DFT results

TPSS predicts that a neutral vacancy on the hafnium sublattice in ordered Hf<sub>0.5</sub>Zr<sub>0.5</sub> (P-6m2, hexagonal) (biaxial ε<sub>∥</sub> = +3% on (0001), 36 atoms/cell) has a mean density of states in a window of roughly ±0.4 eV centred on E<sub>F</sub> of 0.993 states/eV per atom.
DFT-r2SCAN predicts that Rb<sub>2</sub>SbSnH (P2<sub>1</sub>/m, monoclinic) has a mean atomic volume of 35.4 Å3/atom.
DFT-r2SCAN gives the titanium vanadium carbide TiV<sub>2</sub>C<sub>2</sub> (R-3m, rhombohedral) a mean density of states in a window of roughly ±0.2 eV centred on E<sub>F</sub> of 0.330 states/eV per atom.
DFT-PBEsol gives a (110)-oriented surface of Ir<sub>3</sub>Rh<sub>5</sub> intermetallic (P4/mmm, tetragonal) (slab thickness = 9.5 Å) an E<sub>vac</sub> − E<sub>F</sub> of 5.39 eV.
vdW-DF-C09 gives Au substituting for Al (site 1 of 3) in WAl5 (P6322) (1 in 30) a mean density of states in a window of roughly ±0.4 eV centred on E<sub>F</sub> of 0.288 states/eV per atom.
DFT-HSE06 gives a neutral vacancy on the potassium sublattice in ordered K<sub>0.4</sub>Li<sub>0.6</sub>I (C2/m, monoclinic) (30-atom supercell, elemental reference states) (remark: doubtful: it includes the strain energy of another functional's geometry) an E<sub>form</sub> of 4.60 eV.
DFT-r2SCAN gives a (100)-oriented surface of CaMg<sub>2</sub>Cu<sub>2</sub> intermetallic (I4/mmm, tetragonal) (slab thickness = 8.3 Å) a surface energy σ of 0.89 J/m2.
DFT (LDA) predicts that a (001)-oriented surface of ZrNb<sub>2</sub>Mo<sub>2</sub> intermetallic (Cmcm, orthorhombic) (slab thickness = 7.0 Å) has an E<sub>vac</sub> − E<sub>F</sub> of 4.40 eV.
rSCAN gives V<sub>2</sub>In intermetallic (I4/mmm, tetragonal) a mean density of states in a window of roughly ±0.4 eV centred on E<sub>F</sub> of 0.789 states/eV per atom.
DFT-r2SCAN predicts that a tantalum substitutional on nickel in 2H-barium nickel trioxide (1 in every 6 substituted) has a total magnetization of the cell of 1 μB and a maximum site-projected spin moment of 0.472 μB.
r2SCAN+D3(BJ)-ATM+SOC gives a neutral Ta vacancy (6-fold site) in Ta2WCN2 (P1) (36-atom cell, from the pure elements) (remark: doubtful: it includes the strain energy of another functional's geometry) an E<sub>form</sub> of 4.67 eV.
DFT-HSE06 gives a (100)-oriented surface of LaNiSiN (P4/nmm, tetragonal) (slab thickness = 3.8 Å) (remark: doubtful: it includes the strain energy of another functional's geometry) a surface energy σ of 1.33 J/m2.
DFT-r2SCAN predicts that the magnesium yttrium telluride MgY<sub>2</sub>Te<sub>4</sub> (C2/m, monoclinic) (remark: doubtful) has an electron effective mass of 0.49 m_e.
DFT-HSE06 predicts that a (100)-oriented surface of calcium thallium bromide CaTl<sub>2</sub>Br<sub>4</sub> (C2/m, monoclinic) (slab thickness = 6.1 Å) has a surface energy σ of 0.07 J/m2.
DFT-PBEsol predicts that Ti<sub>3</sub>Pd<sub>5</sub> intermetallic (P4/mmm, tetragonal) has a mean atomic volume of 15.0 Å3/atom.
MS-PBEl predicts that neutral aluminum on the antimony site in ordered In<sub>0.5</sub>Al<sub>0.5</sub>As<sub>0.5</sub>Sb<sub>0.5</sub> (Pmmn, orthorhombic) (32-atom host supercell) has a mean density of states in a window of roughly ±0.4 eV centred on E<sub>F</sub> of 0.378 states/eV per atom.
DFT-HSE06 gives the (001) surface of SrAg2Te2 (C2/c) (10.1 Å film) an ionization energy of 5.20 eV.
DFT-r2SCAN gives a neutral oxygen interstitial defect in titanium copper germanide TiCu<sub>2</sub>Ge (P4/mmm, tetragonal) (32-atom supercell, elemental reference states) an E<sub>form</sub> of -3.17 eV.
DFT-PBEsol predicts that a neutral vacancy on the tellurium sublattice in a sheet of ordered GaTe<sub>0.5</sub>Se<sub>0.5</sub> (32-atom host supercell) has an EA of 4.27 eV.
PET-MAD-S 1.6 (machine-learned potential) gives substitutional lead on the aluminum site in Sr<sub>2</sub>PdZnAl<sub>6</sub> intermetallic (R-3, rhombohedral) (substituted fraction x = 1/24) a substitution energy E<sub>sub</sub> of 0.58 eV.
DFT-r2SCAN gives PbGeO<sub>3</sub> (Pm-3m, cubic) a mean atomic volume of 11.4 Å3/atom. Measurements on PbGeO3 (R-3) find a volume of 17.08 Å³/atom (293 K, diffraction).
DFT-HSE06 gives substitutional antimony on the sulfur site in ordered MgS<sub>0.25</sub>Te<sub>0.75</sub> (Pmn2<sub>1</sub>, orthorhombic) (substituted fraction x = 1/4) a calculated widest DOS gap near the Fermi level E<sub>F</sub> of 1.695 eV, a calculated HOMO-LUMO gap of 1.014 eV, a total magnetization of the cell of 1 μB and a maximum site-projected spin moment of 0.444 μB.
DFT-r2SCAN gives substitutional antimony on the tellurium site (site 5 of 5) in ordered Mg<sub>0.2</sub>Hg<sub>0.8</sub>Te (Cm, monoclinic) (substituted fraction x = 1/15) (remark: doubtful) a substitution energy E<sub>sub</sub> of 1.20 eV.
HSE12 gives rock-salt CrN (Fm-3m) (remark: not the ground state) a maximum site-projected spin moment of 2.839 μB. Measurements on CrN (Fm-3m) find an ordered moment of 2.4 μB (for Cr, in the orthorhombic phase below the Néel point, by neutron diffraction).
r2SCAN+SOC predicts that In substituting for Ge in AgCuHgGeTe4 (I-4) (1 in 4) (remark: doubtful: it includes the strain energy of another functional's geometry) has a substitution energy E<sub>sub</sub> of -0.90 eV.
PET-MAD-S 1.6 (machine-learned potential) gives Nb<sub>4</sub>Ru<sub>8</sub>LiIn<sub>3</sub> intermetallic (Pm-3m, cubic) a VRH shear modulus G of 112.9 GPa, a Young's modulus (Voigt–Reuss–Hill average) of 284.9 GPa, a max. Γ phonon freq. (computed cell) of 412.6 cm^-1, an excess enthalpy over a mechanical mixture of Fm-3m NbRu<sub>2</sub>Li and Fm-3m NbRu<sub>2</sub>In of -15.71 meV per atom, a ν<sub>H</sub> of 0.261 and a longitudinal sound speed in the polycrystalline material of 5.847 km/s.
DFT-HSE06 predicts that ordered Hf<sub>0.375</sub>Zr<sub>0.625</sub>N (R-3m, rhombohedral) has a mean density of states in a window of roughly ±0.4 eV centred on E<sub>F</sub> of 0.259 states/eV per atom.
DFT-PBEsol predicts that the (11-20) surface of Sc2ZrN2 (R-3m) (9.6 Å film) has a surface energy σ of 2.22 J/m2.
HSE03 predicts that a (100)-oriented surface of calcium palladium nitride Ca<sub>4</sub>Pd<sub>2</sub>N (I4/mmm, tetragonal) (slab thickness = 9.3 Å) (remark: doubtful: it includes the strain energy of another functional's geometry) has a surface energy σ of 0.60 J/m2.
DFT-PBEsol gives Sn<sub>3</sub>Ge<sub>3</sub>Si<sub>8</sub> (P1, triclinic) a mean density of states in a window of roughly ±0.4 eV centred on E<sub>F</sub> of 0.076 states/eV per atom.
PET-MAD-S 1.6 (machine-learned potential) gives BaCuSn intermetallic (C2/m, monoclinic) a ΔH<sub>f</sub> of -0.48 eV atom⁻¹.
DFT-HSE06 predicts that substitutional chromium on the bismuth site (site 1 of 2) in β-BiTaO<sub>4</sub> (substituted fraction x = 1/4) (remark: doubtful: differences from other cells or methods may come from unequal k-meshes, smearings or other settings) has a maximum site-projected spin moment of 2.625 μB.